When Ta₂Si (space group No. 140) ((110) biaxial strain, ε = +2%) is calculated with DFT (PBEsol), the ρ(300 K) is 41.8 uOhm cm. As measured, unstrained Ta2Si (I4/mcm) has a resistivity of 124 μΩ cm (293 K).
When MgZnO₂ (space group No. 156) (uniaxially strained by +3% along [0001]) is calculated with DFT (PBEsol) (remark: doubtful), the harmonic mean of the directional hole effective masses is 0.750 m_0.
We ran DFT (PBEsol) on Ta₂WN₃ (space group No. 189) and found that its mean density of states in a window of roughly ±0.2 eV centred on EF is 0.486 states/eV per atom, its isotropic shear modulus μ (Hill approximation) is 144.7 GPa, its VRH-averaged elastic modulus E is 380.0 GPa, its stiffness matrix element C11 is 494.1 GPa, its stiffness matrix element C12 is 277.6 GPa and its stiffness matrix element C13 is 214.7 GPa.
When B2 PdBe (space group No. 221) is calculated with DFT (PBEsol), the ρ_calc is 8.742 g/cc, the mean nearest-neighbor separation is 2.424 Å, the unit-cell parameter a is 2.799 Å and the Be-site bond length averaged over the 8 nearest neighbours is 2.424 Å. Measurements on it find a density of 8.54 g/cm³ (X-ray density) and a = 2.819 Å (cubic).
When ZrVSi₂ (space group No. 123) is calculated with r2SCAN meta-GGA, the frequency of the lowest Γ-point optical mode (negative values denote imaginary frequencies) is 113.1 1/cm, the ρab (phonon-limited, 300 K) is 112.5 uOhm cm, the phonon contribution to the c-axis resistivity at room temperature is 78.23 uOhm cm, the λe-ph is 1.347 and the mean free path le of conduction electrons at room temperature is 1.797 nm.
We ran DFT (PBE) on Cu₃Sn (space group No. 194) and found that its computed band-gap energy is 0.00 eV. Measurements on Cu3Sn (phase not stated) find a band gap of 0 eV (a metal, no gap).
We ran HSE06@PBE on α-quartz SiO2 (space group P3121) (+2% biaxial strain in the (0001) plane) and found that its computed Eg (direct) is 7.877 eV. When unstrained SiO2 (P42/mnm) is measured, the optical gap is 8.75 eV (single crystal, 290 K, optical absorption threshold).
We ran rev-vdW-DF2 on β-cristobalite-type GeO2 (space group I-42d) and found that its computed band-gap energy is 3.47 eV. Experiment gives GeO2 (rutile, P42/mnm) a band gap of 4.68 eV (10 K, optical absorption).